compound	symmetry	method	formation energy [eV per atom]	experiment
LiCN (lithium cyanide)	Pnma	r2SCAN	-0.3	formation enthalpy = -121 kJ/mol
PbCdO3	Pm-3m	r2SCAN+rVV10	-0.7	-
Sr2PbO4	I4/mmm	HSE06	-2.0	Sr2PbO4 (Pbam): formation enthalpy = -1565 kJ/mol (powder, 298.15 K, isoperibol solution calorimetry in 6M HCl)
CoAg2O2	P-3m1	r2SCAN	-0.8	-